Computed values

PET-MAD-S 1.6 (machine-learned potential) predicts that ordered Cd₀.₅Zn₀.₅Se₀.₅Te₀.₂₅S₀.₂₅ (P3m1) has an elastic stiffness constant C44 of 16.67 GPa, a Poisson's ratio (Voigt–Reuss–Hill average) of 0.329, a longitudinal sound speed in the polycrystalline material of 3.835 km/s, a transverse elastic wave velocity in the polycrystal of 1.935 km/s and a Θ_D (elastic) of 217.5 K.
PBE0@PBE predicts that ordered Sn₀.₂₅Ge₀.₂₅Si₀.₅O₂ (Pm) (+2.4% uniaxial strain along [001]) has a calculated band-gap energy of 4.95 eV.
PBE gives ordered In₀.₅Ga₀.₅N (P3m1) a compression modulus of 139 GPa.
PET-OMat-S (machine-learned potential) predicts that MnFeCo₂ (P4mm) (-0.5% uniaxial strain along [100]) has an elastic strain energy of 0.137 meV per atom and a uniaxial stress σ (positive in tension) of -1.063 GPa.
r2SCAN gives SnWO5 (I4mm) (at 6 GPa) (remark: doubtful) a hole eff. mass (directional harmonic avg.) of 1.484 mₑ.
PBEsol predicts that TiSiO4 (P2) has an atomic volume of 16.7 Å³/atom.
r²SCAN+rVV10 gives HfPdTe4 (P2/m) a mean density of states in a window of roughly ±0.2 eV centred on E_F of 0.433 states/eV per atom.
BLYP predicts that ordered VSn₀.₅Ge₀.₅ (Pmmm) (at 4 GPa) has a mean density of states in a window of roughly ±0.2 eV centred on E_F of 0.833 states/eV per atom and an average Fermi velocity of 3.617 10⁵ m/s.
MACE-MPA-0 (machine-learned potential) predicts that 211 MAX phase Nb₂AlC (-1% biaxial strain in the (11-20) plane) has an elastic strain energy of 2.540 meV per atom and a mean in-plane stress (negative in compression) of -2.753 GPa.
PBEsol predicts that NiCdO₄ (Imma) (at 9 GPa) has a unit cell dimension a of 5.120 Å, a lattice parameter b of 5.824 Å, a lattice parameter c of 9.625 Å, a crystal density of 5.442 g cm⁻³, an average nearest-neighbour interatomic distance of 1.733 Å and a minimum distance from Ni to its nearest neighbors of 1.827 Å.
SCAN predicts that YAlN₂ (P3m1) (remark: doubtful: it includes the strain energy of another functional's geometry) has a ΔH_f of -1.43 eV per atom.
LDA predicts that Co₂PdNi₃ (P3m1) (-1.5% biaxial strain in the (0001) plane) has a magnetic moment of 0.91 μ_B/atom.
PBEsol gives Cs2MnSe2 (Ibam) a magnetic moment of 1.00 μ_B/atom.
LDA predicts that Al₇N₂P₃As₂ (Imm2) (+2% uniaxial strain along [001]) (remark: doubtful: the gap is so narrow that the bands may be crossed or inverted) has a calculated minimum direct band gap of 0.173 eV.
revPBE gives ordered In₀.₅Al₀.₅Sb (P4̄m2) a lowest zone-centre optic mode frequency (negative when imaginary) of 51.47 cm^-1.
MEAM (force field) gives hcp Y (P6₃/mmc) (+0.75% uniaxial strain along [11-20]) a lowest zone-centre optic mode frequency (negative when imaginary) of 97.60 cm^-1.
PBE predicts that Nb₃Mo₃CN₅ (P3m1) has a mean density of states in a window of roughly ±0.4 eV centred on E_F of 0.583 states/eV per atom, a DOS spin polarization near E_F of 1.87 % and a largest single-site spin moment (m_max) of 0.322 μB.
LDA predicts that Mo₃VS₇Se (Cm) (+1.12% shear strain between [001] and [010]) has a calculated band-gap energy of 0.00 eV.
LDA predicts that Na2TiWO6 (P4/mmm) (remark: doubtful: it includes the strain energy of another functional's geometry) has a ΔH_f of -2.67 eV per atom.
r2SCAN predicts that ordered Hf₀.₂₅Zr₀.₇₅O₂ (C2/m) (at 4 GPa) has an atomic volume of 10.7 Å³/atom.
HSE06 gives PbHfO₃ (Pm3̄m) (on the lattice of PbTiO3) a calculated minimum direct band gap of 3.507 eV. Measurements on unstrained PbHfO3 (perovskite, Pbam) find a band gap of 3.4 eV (optical measurement).
PBE predicts that PdNiSi (P6̄2m) has a mean density of states in a window of roughly ±0.2 eV centred on E_F of 0.245 states/eV per atom.
SevenNet-0 (machine-learned potential) predicts that CaTe3 (P4/mmm) has a compression modulus of 40 GPa.
PBEsol predicts that GaP (R3̄m) has an atomic volume of 20.2 Å³/atom. As measured, GaP (F-43m) has a volume of 20.24 Å³/atom (diffraction).